Benchmark for (N2H5)(BF4) (C2/c)

Volume: calculated: r²SCAN+rVV10 8.02 Å³/atom | measured: 8.85 Å³/atom (diffraction); 8.66 Å³/atom (200 K, diffraction)